DFT results

1. NbW2Mo2 in Cm, (010) surface, 4.5 Å film: DFT-PBE average distance from each atom to its closest neighbor 2.583 angstrom, slab thickness between the outermost nuclei 2.445 angstrom, smallest interatomic separation 2.553 angstrom
2. KHg2, (110) film, about 11 Å thick: DFT-PBEsol workfunction 2.85 eV
3. rhombohedral AlBP2 in #160: DFT-PBEsol (remark: doubtful) calculated maximum gap around the Fermi energy 0.454 eV, calculated gap between the highest occupied and lowest unoccupied levels 0.454 eV
4. trigonal Ga4Al4P7As in #156, neutral antisite Ga on the Al sublattice (site 1 of 4), 48-atom simulation cell: HSE06@PBE calculated maximum gap around the Fermi energy 1.821 eV, calculated gap between the highest occupied and lowest unoccupied levels 1.821 eV
5. Ni3RuAl4 in Im-3m: PET-OMat-S (machine-learned potential) ΔHf -0.68 eV atom⁻¹
6. Ba2YNbO6 in Fm-3m, (110) surface, 9.0 Å film: SevenNet-0 (machine-learned potential) surface energy per unit area 1.13 J m⁻²
7. monoclinic HfSnGeSi3N8 in #6: PET-MAD-S 1.6+D3(BJ) (machine-learned potential) isotropic shear modulus μ (Hill approximation) 60.33 GPa, VRH Young's modulus 158.1 GPa, maximum phonon frequency at Γ (simulation cell) 1056 cm⁻¹, mixing energy relative to Sn2GeSi3N8 and Hf2GeSi3N8 in the Pm structure 9.892 meV/atom
8. monoclinic HfSSe in #12: HSE06@PBE calculated band gap 1.18 eV
9. orthorhombic TiTaO4 in #65: DFT-PBEsol average volume per atom 11.1 A^3/atom
10. hexagonal NbP in #187: DFT-PBEsol average Fermi velocity 3.061 10⁵ m/s
11. monoclinic Ta2TiCN2 in #6, B atom occupying a C lattice site, B doping level: 16.7%: DFT-PBEsol DOS near EF (about ±0.4 eV) 0.406 states/eV per atom
12. monoclinic Hf2SnS2Se4 in #8: SevenNet-l3i5+D3(BJ) (machine-learned potential) average volume per atom 23.9 A^3/atom
13. fcc Cu, (001) face, d_slab = 3.6 Å: DFT-PBE DOS near EF (about ±0.2 eV) 0.343 states/eV per atom
14. Zr5ScGaTe2 in Amm2: SCAN DOS near EF (about ±0.4 eV) 0.479 states/eV per atom
15. monoclinic GaAl3B2P6 in #8: DFT-PBE unit cell dimension a 13.71 angstrom, length of lattice vector b 3.611 angstrom, cell parameter along the c axis 8.767 angstrom
16. monoclinic La2ScInO6 in #14: MACE-MPA-0 (machine-learned potential) (remark: without LO-TO splitting) highest optical phonon frequency at Γ 593 cm⁻¹
17. Al2PAs in Cm, Cd substituting for Al (site 2 of 6), 1 in 18: DFT-r2SCAN calculated maximum gap around the Fermi energy 1.519 eV, calculated gap between the highest occupied and lowest unoccupied levels 0.000 eV
18. In4Se3S in P3m1: HSE06@PBE calculated maximum gap around the Fermi energy 1.116 eV, calculated gap between the highest occupied and lowest unoccupied levels 1.116 eV
19. trigonal CoNi2Fe3 in #156: DFT-PBE DOS near EF (about ±0.4 eV) 0.865 states/eV per atom, spin polarisation of the electronic states near the Fermi level -54.68 %, highest spin magnetic moment among all atomic sites 2.776 μ_B
20. monoclinic HfTaSe2Te2 in #6: PBE+D3(BJ) avg. interlayer spacing 6.356 angstrom
21. monoclinic Ga4AlAs5 in #8: HSE06@PBE calculated Eg (direct) 1.412 eV [lab value: Al0.2Ga0.8As (alloy, F-43m): band gap = 1.7 eV (film, host layers of quantum well solar cell)]
22. B20 MnSi, (001) face, d_slab = 4.5 Å: DFT (LDA) net magnetic moment μ 1.01 μB/atom
23. B2 RuAl: SevenNet-0 (machine-learned potential) average volume per atom 13.6 A^3/atom [lab value: volume = 13.39 Å³/atom (diffraction)]
24. rhombohedral In3Al2PAs4 in #160, (11-20) face, d_slab = 6.3 Å: DFT-PBEsol valence band maximum below the vacuum level 5.12 eV
25. Li2AuNiO4 in I-4m2, (100) surface, 10.8 Å film: PW91 DOS near EF (about ±0.2 eV) 0.426 states/eV per atom
26. orthorhombic TiTaSi4 in #38, neutral Ti monovacancy, 30-atom simulation cell: DFT-r2SCAN DOS near EF (about ±0.4 eV) 0.307 states/eV per atom
27. CSi3 in R3m, B substituting for Si (next to 1 C), 1 in 21: DFT (LDA) (remark: doubtful) DOS near EF (about ±0.4 eV) 0.188 states/eV per atom
28. B31 NiSi, (100) face, d_slab = 5.2 Å: DFT-PBE surface energy per unit area 2.07 J m⁻²
29. cubic TaAg3 in #221, (111) face, d_slab = 9.6 Å: WC DOS near EF (about ±0.2 eV) 1.568 states/eV per atom
30. trigonal GaAlN2 in #156, (11-20) face, d_slab = 6.3 Å: DFT-PBEsol conduction band minimum below the vacuum level 3.65 eV
31. triclinic AgSiF6 in #2, two-dimensional crystal, 1L nanosheet: vdW-DF-cx ΔHf -2.26 eV atom⁻¹
32. W4Te3S5, two-dimensional crystal: DFT-PBEsol DOS near EF (about ±0.4 eV) 0.236 states/eV per atom, mixing enthalpy ΔH_mix with respect to WTe2 and WS2 in the same 2D structure -31.86 meV/atom